Simulation summary

1. Al2GaN3 (Immm), under 6 GPa: HSE06 hybrid DFT computed band gap 4.3 eV; vs observed: Al2GaN3 (alloy, P63mc): band gap = 4.87 eV (film, optical transmittance and reflectance)
2. half-Heusler SnCoTa: DFT (PBEsol) computed band gap 1.1 eV
3. CdMgSe2 (I-42d): HSE06 hybrid DFT computed band gap 2.5 eV
4. CuRuMgSi (F-43m): r2SCAN meta-GGA computed band gap 0.0 eV
5. RhSrKF6 (P312): HSE06 hybrid DFT computed band gap 4.6 eV
6. FeMnO3 (R-3): HSE06 hybrid DFT (remark: doubtful: the run may have ended in a false, metastable or unconverged electronic or spin state) computed band gap 0.0 eV
7. Al4InBP6 (P3m1): HSE06 hybrid DFT computed band gap 1.0 eV
8. ZnAsP (C2): HSE06 hybrid DFT computed band gap 1.2 eV
9. YLaK2O4 (P2/m), sheared by +2.25% between the [010] and [001] axes: DD-RSH-CAM computed band gap 6.8 eV
10. α-SnS (Pnma), +2% (100) biaxial strain: DFT-LDA computed band gap 0.8 eV; vs observed: unstrained SnS (orthorhombic, Pnma): band gap = 1.1 eV (approximate)
11. Sb2S2Se (R-3m), -0.75% biaxial strain in the (0001) plane: optB86b-vdW computed band gap 0.4 eV; vs observed: Sb2S2Se (alloy, Pnma): band gap = 1.42 eV (film, optical transmission)
12. GaNiTa (F-43m): HSE06 hybrid DFT computed band gap 0.5 eV
13. Ba2Te2SeS (P1), +2.4% biaxial strain in the (001) plane: MS0 computed band gap 0.7 eV
14. Sn2ZnCdAs4 (I-4), under 4.5 GPa: HSE06 hybrid DFT computed band gap 0.8 eV
15. Al3GaBAs5 (R3m), -1.5% (0001) biaxial strain: DD-r2SCANH+SOC computed band gap 1.0 eV
16. Pd3Sc2Mg (P4/mmm), under uniaxial strain of +3.6% in the [110] direction: HSE06 hybrid DFT computed band gap 0.0 eV